How well do first-principles methods describe CsYbSe2 (P63/mmc)?

Lattice constant c. In the lab it is 16.508 Å (153 K, diffraction). Calculations give 16.6 Å with HSE06 hybrid DFT.